formula	space group	case	method	remark	result	experiment
InAl₃P₂Sb₂	P3m1	-	r2SCAN+D3(BJ)-ATM	-	formation enthalpy -0.3 eV/atom	-
Fe₅CoAl₃Si₃	Imm2	-	DFT (LDA)	doubtful: it includes the strain energy of another functional's geometry	ΔE_mix vs. Fm3̄m Co₂AlSi and Fm3̄m Fe₂AlSi -22.53 meV per atom	-
Mn₃Ni	Pm3̄m	-	DFT-PBEsol	doubtful	mean atomic volume 10 Å^3/atom	-
Zn₂Ga₂S₅	P3̄m1	-	HSE06+D3	-	mean atomic volume 19 Å^3/atom	-
Ag2H6N2IBr	Pm	-	DFT-PBEsol	-	average ε∞ 4.039; n_avg (long-wavelength limit, mean over directions) 2.010	-
KN₃	R3̄m	+4.5% [11̄00]/[112̄0] shear strain	HSE06+BSE	-	lowest bright exciton energy 4.494 eV	-
PrAlO3	R-3c	-	rMS-RPBEl	doubtful: the cell isn't fully relaxed	mean atomic volume 11 Å^3/atom	volume 10.78 Å³/atom (diffraction)
Na3TaS2Se2	Fmm2	-	AM05	-	computed VBM–CBM gap 1.9 eV	-
CaPtGeH	P4/nmm	-	MACE-MPA-0 (machine-learned potential)	-	mean atomic volume 17 Å^3/atom	-
GaBrI₂	P1̄	at 8 GPa	DFT (LDA)	without LO-TO splitting	ω_max(Γ) 286 cm⁻¹	-
V₃ReW₂P₆	P3̄1m	-	r2SCAN+SOC	-	density of states within about 0.4 eV of the Fermi energy 0.430 states/eV per atom; ΔE_mix vs. P3̄m1 VWP₂ and P3̄m1 VReP₂ -8.345 meV per atom	-
WMoSi₂	P6̄m2	-	SCAN	-	mean atomic volume 15 Å^3/atom	-
BeCu₂BrCl₃	Cm	-0.8% (010) biaxial strain	DFT-PBEsol	-	lowest optical phonon frequency at Γ (imaginary shown as negative) 55.37 cm⁻¹	-
HfRuCuSi₂	I4̄m2	+2.25% (001) biaxial strain	DFT-r2SCAN	-	lowest optical phonon frequency at Γ (imaginary shown as negative) 105.4 cm⁻¹	-
Ba₂SrSb₂	P3̄m1	keeping the Ba₂SrBi₂ lattice	DD-RSH-CAM	-	computed direct gap Eg,dir 1.066 eV	-
Ga2ScAsS3	Cm	-	DFT (LDA)	-	computed VBM–CBM gap 0.8 eV	-
Mg₂Hg₃Zn₃Se₈	P3m1	-	DFT-r2SCAN	without LO-TO splitting	ω_max(Γ) 319 cm⁻¹	-
BiSI	P3m1	-	HSE06+D3(BJ)	-	computed VBM–CBM gap 2.4 eV	BiSI (Pnma): band gap 1.5 eV (powder, room-temperature diffuse reflectance)
MgPb₃Sn₂Se₆	P3m1	+1.8% [112̄0]/[11̄00] shear strain	DFT-PBEsol	-	computed VBM–CBM gap 0.0 eV	-
Sr₂Ag₂AsPO₈	Amm2	-	MACE-MPA-0 (machine-learned potential)	-	highest zone-center phonon frequency of the computed cell 947.6 cm⁻¹	-
MoFe₈	I4/mmm	keeping the MoCr₈ lattice	DFT-PBEsol	doubtful	computed VBM–CBM gap 0.0 eV	-
Sb₂Te₃	P2₁/m	-	DFT-HSE06	-	average Te-site bond length (first coordination sphere) 3.064 Å	-
ZrSe₂I₂	C2/m	-1% (001) biaxial strain	HSE06+D3(BJ)	-	computed direct gap Eg,dir 1.803 eV; strain energy 1.470 meV per atom; mean in-plane stress (negative in compression) -0.790 GPa	-
ScZnAu₄	Cmmm	-	DFT-PBEsol	without LO-TO splitting	ω_max(Γ) 232 cm⁻¹	-
Ga₂AlB₂P₅	Cm	-	MS-PBEl	-	mean atomic volume 17 Å^3/atom	-
Sr₂NbO₄	I4/mmm	uniaxial strain ε = +1% along [110]	OFR2	-	density of states within about 0.2 eV of the Fermi energy 0.415 states/eV per atom; strain energy 0.574 meV per atom; stress along the uniaxial loading direction (positive for tension) 1.328 GPa	-
Ba2Sr2Ti2Te7Se	P1	-	DFT-HSE06	-	computed VBM–CBM gap 1.7 eV	-
A15 Mo₃Sn	-	-1% (001) biaxial strain	DFT (LDA)	-	density of states within about 0.2 eV of the Fermi energy 0.604 states/eV per atom	-
BeCN2	I-4m2	+1.5% biaxial strain in the (001) plane	DD-r2SCANH	-	computed VBM–CBM gap 6.3 eV	-
CaYS₂	P4/mmm	-	DFT-PBEsol	-	density of states within about 0.2 eV of the Fermi energy 0.266 states/eV per atom; ⟨vF⟩ 8.396 10⁵ m/s; GH 53.93 GPa; Young's modulus (Voigt–Reuss–Hill average) 133.0 GPa; elastic modulus C11 149.6 GPa; elastic modulus C12 79.21 GPa	-
TiAuIn	P6₃/mmc	-	DFT-HSE06	without LO-TO splitting	ω_max(Γ) 200 cm⁻¹	-
InGaSe₂	Pmn2₁	-	DFT-PBEsol	doubtful	average ε∞ 13.92; n_avg (long-wavelength limit, mean over directions) 3.731	-